First-principles data

- Au2Ag5Zn4 [C2/m]: DFT-HSE06 mean density of states in a window of roughly ±0.4 eV centred on EF 0.201 states/eV per atom
- calcite-type InBO3 [R-3c, no. 167]: DFT-r2SCAN V/N 11 Å³ per atom [expt.: volume = 10.36 Å³/atom (296 K, diffraction)]
- Cd2Hg2ZnS5 [I-4m2], (100) surface, 8.1 Å film: DFT-PBEsol electron affinity (EA) 4.5 eV
- orthorhombic HfSnGe2O8 [Imm2, no. 44], neutral antisite tin on the germanium sublattice (site 1 of 2), 36-atom supercell, elemental reference states: DFT-PBEsol defect formation energy 0.0 eV
- CaAu6Zn6 [C2/m], neutral Au vacancy (site 1 of 3), 26-atom cell, from the pure elements: DFT (LDA) (remark: doubtful: it includes the strain energy of another functional's geometry) defect formation energy 2.1 eV
- wurtzite CdS, nickel-on-cadmium substitution, 1 in every 18 substituted: DFT-r2SCAN total spin moment per cell 2 Bohr magnetons, highest spin magnetic moment among all atomic sites 1.416 Bohr magnetons
- LaCu3Ge2 [P63/mmc]: DFT-HSE06 theoretical E_gap 0.0 eV
- NbMoS2Se2 [C2/m], sheet, 2 layers: DFT-r2SCAN mean density of states in a window of roughly ±0.2 eV centred on EF 0.482 states/eV per atom
- orthorhombic BaMgSi(010) [Pnma, no. 62], 11.9 Å thick: PBEsol+D3 electron affinity (EA) 2.5 eV
- orthorhombic V5Al(100) [Cmmm, no. 65], 6.4 Å thick: HSE12s theoretical E_gap 0.0 eV
- MgNb2S4 [Pnnm], (100) surface, 5.7 Å film: DFT-PBEsol surface energy 1.3 J/m^2
- monoclinic Mo2SeS3 [Pm, no. 6], sheet, 2 layers thick: HSE06+D3 average nearest-neighbor distance 2.401 angstrom, distance between the outermost atomic planes 9.614 angstrom, avg. interlayer spacing 6.365 angstrom
- orthorhombic Co5PdNi6(010) [Cmmm, no. 65], 15.7 Å thick: DFT-r2SCAN theoretical E_gap 0.0 eV
- Si6Ge5Sn [Pm], neutral Ge vacancy (site 2 of 5), 24-atom cell: DFT-PBEsol theoretical E_gap (HOMO-LUMO) 0.000 eV
- orthorhombic Pd6MgIn [Cmmm, no. 65]: LAK V/N 17 Å³ per atom
- tetragonal KNaSmNbO5 [P4/nmm, no. 129], neutral vacant sodium site, 36-atom host supercell: PBEsol+SOC (remark: doubtful) total spin moment per cell 18.83 Bohr magnetons, highest spin magnetic moment among all atomic sites 4.839 Bohr magnetons, maximum absolute site-resolved orbital moment m_orb 1.841 Bohr magnetons
- Ti6Mo2Al3Co [Cmmm]: DFT-PBEsol V/N 15 Å³ per atom
- orthorhombic WMo7N4 [Pmm2, no. 25], neutral antisite tungsten on the molybdenum sublattice (site 7 of 7), 24-atom host supercell: DFT-PBEsol mean density of states in a window of roughly ±0.4 eV centred on EF 0.594 states/eV per atom
- tetragonal W2IrRh(110) [P4/mmm, no. 123], 7.7 Å thick: r2SCAN+SOC mean density of states in a window of roughly ±0.2 eV centred on EF 0.938 states/eV per atom
- monoclinic CaY2ZrP4 [P2/m, no. 10], neutral vacant yttrium site (site 1 of 2), 32-atom host supercell: r2SCAN+D3(BJ) mean density of states in a window of roughly ±0.4 eV centred on EF 0.320 states/eV per atom
- tetragonal Fe5Co4Pd(110) [P4/m, no. 83], 9.0 Å thick: DFT-PBEsol work function 4.2 eV
- orthorhombic Ca3SiO [Imma, no. 74], indium-on-calcium substitution (11-fold site), 1 in every 18 substituted: DFT-HSE06 (remark: doubtful: it includes the strain energy of another functional's geometry) energy of substitution 2.2 eV
- monoclinic AgSbTe [C2/m, no. 12]: DFT-r2SCAN mean density of states in a window of roughly ±0.4 eV centred on EF 0.217 states/eV per atom
- monoclinic LiLa3Ti4O12 [Cm, no. 8], neutral vacant oxygen site (site 8 of 8), 40-atom host supercell: DFT-PBEsol mean density of states in a window of roughly ±0.4 eV centred on EF 0.378 states/eV per atom